Ti₃Nb₂V₂N₇ (space group No. 160)
functional: SevenNet-l3i5 (machine-learned potential)
mean atomic volume: 9.8 A^3/atom

HfTiGe₂O₈ (space group No. 82), (001)-plane biaxial strain: -1.6%
functional: PET-MAD-S 1.6 (machine-learned potential)
mean atomic volume: 9.7 A^3/atom

BaBF₅ (space group No. 31)
functional: r2SCAN meta-GGA
mean atomic volume: 13.5 A^3/atom

chalcopyrite AgAlS₂, (100)-plane biaxial strain: +1%
functional: HSE06 hybrid DFT
mean atomic volume: 21.5 A^3/atom
measured: unstrained AgAlS2 (I-42d): volume = 20.80 Å³/atom (diffraction)

Cs₂Li₂RhO₄ (space group No. 71), (001)-plane biaxial strain: +1%
functional: PET-OMat-S (machine-learned potential)
mean atomic volume: 16.9 A^3/atom

Rb₂TeCl₄Br₂ (space group No. 139)
functional: PET-OMat-S+D3(BJ) (machine-learned potential)
mean atomic volume: 31.6 A^3/atom

YInSe₃ (space group No. 160)
functional: DFT-LDA
mean atomic volume: 26.8 A^3/atom

MnAl₆Pb₂ (space group No. 189)
functional: DFT (PBEsol)
mean atomic volume: 19.2 A^3/atom

Pd₇Ni (space group No. 225), non-spin-polarized
functional: DFT (PBEsol)
mean atomic volume: 14.1 A^3/atom

ZrNi₂Si₂ (space group No. 139)
functional: r²SCAN+rVV10
mean atomic volume: 13.5 A^3/atom
measured: volume = 13.61 Å³/atom (diffraction)

HgS (space group No. 160)
functional: PET-OMat-S (machine-learned potential)
mean atomic volume: 27.0 A^3/atom
measured: HgS (F-43m): volume = 25.05 Å³/atom (diffraction)

Nb6Cu7 (space group R-3m)
functional: PET-OMat-S (machine-learned potential)
mean atomic volume: 14.8 A^3/atom